Calculated properties

According to DFT-PBEsol, ordered Sn0.5Ge0.5C (No. 38) (remark: doubtful: it relaxed to a cell whose proportions differ from the given one's by over 8%) has a calculated E_gap of 0.02 eV. At the DFT (r2SCAN) level, the (101) surface of Li4SSe (P4/mmm) (16.7 Å film) (remark: doubtful: the cell may not be fully relaxed) shows an E_vac − E_VBM of 4.75 eV. At the DFT (r2SCAN) level, Mo incorporated on the W sublattice (MoW) in WHf2Cr2C5 (No. 166) (1/4 substitution) shows a substitution energy E_sub of -0.10 eV. At the vdW-DF3-opt2 level, the (100) surface of Zr4Zn2S (C2/m) (8.9 Å film) shows an electronic density of states near the Fermi level (within about 0.2 eV) of 1.159 states/eV per atom. According to r2SCAN+rVV10, a neutral vacant Cr site (VCr) in AlPt2Cr (No. 123) (simulation box of 32 atoms) has an electronic density of states near the Fermi level (within about 0.4 eV) of 0.465 states/eV per atom, a spin polarization P close to the Fermi level of 38.47 %, a cell spin magnetic moment of 27.1 μB and a largest atomic spin magnetic moment of 3.489 μB. At the hybrid DFT (HSE06) level, a RhIr2(0001) slab (No. 164) (slab thickness = 6.6 Å) shows an electronic density of states near the Fermi level (within about 0.2 eV) of 0.743 states/eV per atom. According to DFT-PBEsol, neutral interstitial Ge (Ge_i) in FeAg2GeSe4 (No. 31) (simulation box of 32 atoms) has a displacement d_max of the most displaced host atom of 0.345 Å. According to PET-OMAD-S (machine-learned potential), ZnAg4Pd5 (No. 123) has a bulk modulus K of 146 GPa. At the DFT (LDA) level, PbIr4Ge3 (No. 6) shows an electronic density of states near the Fermi level (within about 0.4 eV) of 0.438 states/eV per atom. At the DFT (r2SCAN) level, In4Sn5 (C2/m) shows a cell length a of 9.905 Å, a b-axis lattice constant of 4.805 Å, a unit cell dimension c of 10.29 Å, a crystal density of 7.202 g/cc, a mean nearest-neighbour distance of 3.195 Å and a lattice angle β of the conventional cell of 97.39 °. According to TPSS, Ta6NbHfC4 (No. 8) (remark: doubtful: it includes the strain energy of another functional's geometry) has a formation energy of -0.67 eV atom⁻¹. According to r2SCAN+rVV10, SnCo8 (No. 139) has a magnetic moment per atom of 1.57 μB per atom. At the DFT (r2SCAN) level, Al2Zr8C3N3 (No. 164) shows an electronic density of states near the Fermi level (within about 0.4 eV) of 0.266 states/eV per atom. According to rev-vdW-DF2, Sb incorporated on the Os sublattice (SbOs) in osmium(IV) bromide (No. 65) (1/6 substitution) has a substitution energy E_sub of -1.79 eV. According to hybrid DFT (HSE06), a TlK2Br3(010) slab (No. 71) (slab thickness = 9.8 Å) has a specific surface energy of 0.10 J/m². According to DFT-PBEsol, TiRb2Cl4Br2 (No. 139) has a formation energy of -1.81 eV atom⁻¹. At the hybrid DFT (HSE06) level, an Al3CuCo2(101) slab (No. 123) (slab thickness = 13.4 Å) shows a calculated E_gap of 0.00 eV. According to v2-sregTM, Sn2Cu3Ni3 (No. 47) has an electronic density of states near the Fermi level (within about 0.4 eV) of 0.508 states/eV per atom. At the hybrid DFT (HSE06) level, the (11-20) surface of Ti4AlSiC2 (P-6m2) (4.5 Å film) (remark: doubtful: it includes the strain energy of another functional's geometry) shows a specific surface energy of 2.64 J/m². At the DFT (r2SCAN) level, a Sc2PBi(11-20) slab (No. 194) (slab thickness = 9.4 Å) shows a specific surface energy of 1.18 J/m². According to hybrid DFT (HSE06), a SnPd3Mg2(10-10) slab (No. 164) (slab thickness = 15.6 Å) (remark: doubtful: it includes the strain energy of another functional's geometry) has a specific surface energy of 1.14 J/m². At the DFT-PBEsol level, CaPt7Sb2P2 (I4/mmm) (remark: doubtful: the average over energy may be far from the value at the Fermi level itself, and can even change the other way) shows an electronic density of states near the Fermi level (within about 0.4 eV) of 0.353 states/eV per atom. At the HSE12s level, a ZnNaKSe2(001) slab (No. 15) (slab thickness = 10.8 Å) shows an E_vac − E_VBM of 5.23 eV. At the HSE12 level, a (0001)-cut slab of Sn3Ni2 (thickness t ≈ 11 Å) shows an electronic density of states near the Fermi level (within about 0.2 eV) of 0.414 states/eV per atom. At the DFT-PBEsol level, Tb2Pd2In (P4/mbm) shows a cell length a of 7.598 Å, a unit cell dimension c of 3.693 Å, a crystal density of 10.05 g/cc, a mean nearest-neighbour distance of 2.833 Å and a min. internuclear distance of 2.772 Å. As measured, it has a = 7.67, c = 3.72 Å (neutron diffraction). At the DFT-PBEsol level, a neutral Zn vacancy (site 2 of 2) in MgZn2S3 (P63mc) (36-atom cell) (remark: doubtful: the moment doesn't fit the electron count, so bands are partly filled on this k-mesh) shows a cell spin magnetic moment of 0.947 μB and a largest atomic spin magnetic moment of 0.245 μB. According to DFT-PBEsol, GaMnInF6 (No. 149) has a magnetic moment per atom of 0.56 μB per atom. According to DFT (r2SCAN), a ZnMn2C(11-20) slab (No. 166) (slab thickness = 8.4 Å) (remark: doubtful) has an E_vac − EF of 4.16 eV. According to r2SCAN+SOC, an Au5Ta(100) slab (No. 12) (slab thickness = 6.0 Å) has an E_vac − EF of 4.49 eV. At the HSE06+D3(BJ) level, a neutral Zr-on-Re antisite defect (ZrRe) in ReZrSe4 (No. 2) (36-atom cell, chemical potentials of the pure elements) (remark: doubtful: it includes the strain energy of another functional's geometry) shows a formation enthalpy of -3.77 eV. According to AM05, Ir incorporated on the Co sublattice (IrCo) in CoRu3Y2Si4 (No. 115) (1/4 substitution) has an electronic density of states near the Fermi level (within about 0.4 eV) of 0.489 states/eV per atom. At the DFT-PBEsol level, a neutral Cu-on-S antisite defect (CuS) in Cu3CaS3 (No. 148) (simulation box of 28 atoms) shows an electronic density of states near the Fermi level (within about 0.4 eV) of 0.577 states/eV per atom.